DFT results

| Crystal | Symmetry | Case | Theory | Electrical resistivity at 300 K [μΩ cm] | lab value |
|---|---|---|---|---|---|
| NiCoSi2 | P4/mmm | - | PBEsol | 34.9 | - |
| HfTaC2 | P4/nmm | - | PBEsol | 23.7 | - |
| ε-ZrH2 | I4/mmm | at 8 GPa | r2SCAN | 11.6 | - |
| W | - | - | r2SCAN | 5.1 | resistivity = 5.65 μΩ cm (bulk) |
| rock-salt LaTe | Fm-3m | - | r2SCAN | 30.3 | resistivity = 50 μΩ cm (NaCl type) |
| TiMo | P21/m | - | PBEsol | 25.2 | - |
| ScMg | Pm-3m, No. 221 | cell parameters taken from MgLa | r2SCAN | 38.8 | - |
| rutile-type IrO2 | - | (001) in-plane biaxial strain of +2.4% | PBEsol | 9.5 | unstrained IrO2 (P42/mnm): resistivity = 30 μΩ cm (295 K) |
| hexagonal close-packed Li | - | under uniaxial strain of +3% in the [0001] direction, other dimensions fixed | PBEsol | 9.6 | unstrained Li (bcc, Im-3m): resistivity = 8.55 μΩ cm (273 K) |
| body-centered cubic K | - | - | r2SCAN | 3.4 | resistivity = 7.14 μΩ cm (298 K) |
| gamma′-Co3Ta | - | ε_[001] = +2%, uniaxial | PBEsol | 12.4 | - |
| B2 CuPd | Pm-3m, No. 221 | (110) in-plane biaxial strain of +3% | PBEsol | 5.1 | unstrained CuPd (Pm-3m): resistivity = 5.48 μΩ cm (polycrystal, 295 K, resistometry) |